Simulation summary

formula  symmetry  case  theory  remark  top optical phonon [cm-1]  experimental value
purple plague (AuAl2)  Fm-3m  under uniaxial strain of +1% in the [111] direction  optB88-vdW  without LO-TO splitting  245  -
hexagonal-diamond germanium  P63/mmc  +2.4% isotropic strain within the (0001) plane  LDA  without LO-TO splitting  290  unstrained Ge (4-layer polytype, P63/mmc): highest zone-centre phonon = 299 cm⁻¹ (powder, Raman)
wurtzite zinc telluride  -  -  LDA  without LO-TO splitting  195  ZnTe (F-43m): highest zone-centre phonon = 176.8 cm⁻¹ (inelastic neutron scattering at room temperature)
In2Ga3NAs4  R3m  -  PET-MAD-S 1.6 (machine-learned potential)  without LO-TO splitting  583  -
beta1-PdZn  -  -  PBE  without LO-TO splitting  173  -
AgNaO  P4/mmm  -  SevenNet-0 (machine-learned potential)  without LO-TO splitting  527  -
ordered Al0.25In0.75P  P-43m  under uniaxial strain of -1% in the [110] direction  PBEsol  without LO-TO splitting  398  -
KNbO3 (potassium niobium oxide)  P4mm  -  PBE  without LO-TO splitting  639  KNbO3 (orthorhombic perovskite, Amm2): highest zone-centre phonon = 600 cm⁻¹ (ceramic, 300 K, Raman)
TaRu2Ag  Fm-3m  -  PBEsol  without LO-TO splitting  207  -
hcp Ag  P63/mmc  -  PBEsol  without LO-TO splitting  196  -
SnC2O6  C222  -  PBEsol  without LO-TO splitting  1164  -
B3 aluminum antimonide  -  -  BLYP  without LO-TO splitting  290  highest zone-centre phonon = 319 cm⁻¹ (infrared reststrahlen reflectivity)
AlB2-type tungsten diboride  -  -  PET-OMat-S (machine-learned potential)  without LO-TO splitting  813  -
Hg2Mg2S3Se  P3m1  -  PBE  without LO-TO splitting  345  -
L21 Co2FeSi  -  -  r²SCAN  doubtful; without LO-TO splitting  333  -
SrPbRu2O6  I-42m  -  MACE-MPA-0 (machine-learned potential)  without LO-TO splitting  557  -
ordered Sn0.25Si0.75O2  R3m  -  rigid-ion Morse (force field)  without LO-TO splitting  1134  -
In3GaAl3As7  R3m  -  GFN1-xTB (tight binding)  without LO-TO splitting  349  -
InSnTe2  P4/mmm  +1% biaxial strain in the (001) plane, other dimensions held  LDA  without LO-TO splitting  105  -
InSc2BN4  Cm  -  PBEsol  without LO-TO splitting  1021  -
half-Heusler TiPtGe  F-43m  -  PBE  without LO-TO splitting  237  -
1T-tin(IV) selenide  -  -  PBE+D3  without LO-TO splitting  240  -
Si3Ge5  P-43m  +1% biaxial strain in the (001) plane, other dimensions held  CHGNet 0.3.0 (machine-learned potential)  without LO-TO splitting  209  -
La2NiZnS6  R-3  -  PET-OMAD-S (machine-learned potential)  without LO-TO splitting  321  -